First-principles data

LDA run on α-nickel sulphide, biaxial ε∥ = +2.4%, (11-20) plane finished: V/N = 12.5 A^3/atom; vs experiment: unstrained NiS (P63/mmc): volume 13.60 Å³/atom (diffraction)
PBE run on DyY2MnC7 (Cmcm) finished: V/N = 12.0 A^3/atom
PET-OMat-S (machine-learned potential) run on W2Ta3C5 (C2/m), biaxial ε∥ = -4.5%, (001) plane finished: V/N = 10.4 A^3/atom
PBE+D3(BJ) run on ReMo2WS8 (Pmm2), uniaxial [001] strain of +1.5% finished: V/N = 17.4 A^3/atom
r2SCAN run on PbSnSeTe (P4/mmm), uniaxial [001] strain of -1.5% finished: V/N = 30.7 A^3/atom
PBEsol run on LiSbHf2O6 (I-42m), P = 8 GPa finished: V/N = 12.1 A^3/atom
PBEsol run on tetragonal barium dioxide (I4/mmm), uniaxial [100] strain of -1% finished: V/N = 16.0 A^3/atom; vs experiment: unstrained BaO2 (I4/mmm): volume 16.52 Å³/atom (diffraction)
PBEsol run on TaTiSn2O6 (Pmm2), biaxial ε∥ = +1%, (001) plane finished: V/N = 12.9 A^3/atom
EAM (force field) run on AlMo2W (Ama2), uniaxial [001] strain of +1.2% finished: V/N = 16.6 A^3/atom
PBE run on CoIr2Si6 (P-3m1) finished: V/N = 14.7 A^3/atom
BLYP run on Mo2TiHf (P2/m), P = 4.5 GPa finished: V/N = 17.3 A^3/atom
PBE run on GeSiC2 (P3m1), biaxial ε∥ = +3.6%, (11-20) plane finished: V/N = 12.1 A^3/atom